Compound  Symmetry  Functional  Volume [A^3/atom]  observed
BaCaGa4O8  P-31m, trigonal  r2SCAN meta-GGA  13.7  BaCaGa4O8 (Imm2): volume = 14.01 Å³/atom (293 K, diffraction)